According to DFT-HSE06, RuNbO5 (P-1) has a computed band gap of 1.99 eV.
At the DFT-r2SCAN level, CaHg2O2 (R-3m) shows a density of 8.02 g/cm³ and a cohesive energy of 3.24 eV/atom.
According to DFT-r2SCAN, orthorhombic Nb5B4N2 (Immm, no. 71) has a formation energy of -1.01 eV per atom.
According to r²SCAN+U, monoclinic TiNbO4 (C2/m, no. 12) has a magnetic moment of 0.00 μB per atom.
At the DFT-r2SCAN level, monoclinic Ag2ZnPtO4 (P2/m, no. 10) (temperature: 300, grain: 50) shows a lattice thermal conductivity in its best direction at 300 K by the Boltzmann equation in r2SCAN of 16.63 W/(m K), a mean lattice thermal conductivity with one isotope of each element at 300 K by the Boltzmann equation in r2SCAN of 13.09 W/(m K), a share of the heat-carrying phonons' scattering that is by four-phonon collisions at 300 K by the Boltzmann equation in r2SCAN of 20.7 %, a free path beyond which half of the heat is carried at 300 K by the Boltzmann equation in r2SCAN of 58.4 nm, a lattice thermal conductivity along a at 300 K by the Boltzmann equation in r2SCAN of 6.86 W/(m K) and a lattice thermal conductivity along b at 300 K by the Boltzmann equation in r2SCAN of 15.24 W/(m K).
According to DFT-r2SCAN, hexagonal Mn2BiTe (P-6m2, no. 187) has a bulk modulus of 53 GPa.
According to DFT-r2SCAN, the (11-23) surface of KBeSb (P63/mmc) has a surface energy of 0.53 J/m².
According to DFT-r2SCAN, wilkmanite (trinickel tetraselenide) has a formation energy of -0.33 eV per atom.
According to DFT-r2SCAN, orthorhombic Te2SO7 (Pmn2_1, no. 31) has a static dielectric constant of 14.7.
According to DFT-r2SCAN, cubic Sc3MnCo4Ru4Al4 (P-43m, no. 215) has a magnetic moment of 0.00 μB per atom.
According to r²SCAN+U, Cu2Pt2O3 (I41/amd) has a shear modulus of 27 GPa and a Young's modulus of 78 GPa.
At the r²SCAN, from the Fermi surface level, orthorhombic GeTaS3 (Pnma, no. 62) shows a mean plasma frequency of 2.26 eV.
At the DFT-HSE06 level, monoclinic Sr4Ca2Cd3Sb6 (Pm, no. 6) shows a computed band gap of 0.41 eV.
According to DFT-r2SCAN, orthorhombic Mg2GeTe4 (Pnma, no. 62) has a magnetic moment of 0.00 μB per atom.
According to DFT-r2SCAN, rhombohedral Al2B3 (R-3m, no. 166) has a formation energy of -0.03 eV per atom.
At the r²SCAN+rVV10 level, 2H-tungsten ditelluride (temperature: 300) shows a lattice thermal conductivity in its best direction at 300 K by the Boltzmann equation in r2SCAN of 26.14 W/(m K), a mean lattice thermal conductivity with one isotope of each element at 300 K by the Boltzmann equation in r2SCAN of 18.73 W/(m K), a share of the heat-carrying phonons' scattering that is by four-phonon collisions at 300 K by the Boltzmann equation in r2SCAN of 3.5 %, a free path beyond which half of the heat is carried at 300 K by the Boltzmann equation in r2SCAN of 121.8 nm, a lattice thermal conductivity along a at 300 K by the Boltzmann equation in r2SCAN of 26.14 W/(m K) and a lattice thermal conductivity along b at 300 K by the Boltzmann equation in r2SCAN of 26.14 W/(m K).
According to DFT-r2SCAN, hexagonal Ba3Ir2O9 (P6_3/mmc, no. 194) has a formation energy of -1.91 eV per atom.
At the DFT-r2SCAN level, cubic HfFe4P12 (Im-3, no. 204) shows a density of 5.60 g/cm³, an energy above competing phases of 86 meV/atom, a cohesive energy of 4.29 eV/atom and a states at Fermi level of 0.05 per eV per atom.
According to DFT-r2SCAN, cubic AgSi4As3 (P-43m, no. 215) has a magnetic moment of 0.00 μB per atom.
According to DFT-r2SCAN, the (210) face of cubic Ta6PtAl (Pm-3, no. 200) has a surface energy of 2.74 J/m².
Measurements on Mg3Sb2 (P-3m1) find a volume of 26.18 Å³/atom (diffraction). At the DFT-r2SCAN level, Mg3Sb2 (I41/acd) shows a volume of 29.4 Å³ per atom.
At the DFT-r2SCAN level, tetragonal Pd6Ag5Zn (P4/mmm, no. 123) shows a density of 10.96 g/cm³, an energy above competing phases of 13 meV/atom, a cohesive energy of 3.52 eV/atom and a states at Fermi level of 0.34 per eV per atom.
Measurements on MnCr2S4 (Fd-3m) find a saturation moment per atom of 0.186 μB (spinel, low temperature, canted Mn sublattice). According to DFT-r2SCAN, spinel manganese thiochromite has a magnetic moment of 0.86 μB per atom.
At the r²SCAN+U level, orthorhombic PtTiO4 (Cmmm, no. 65) shows a volume of 10.7 Å³ per atom.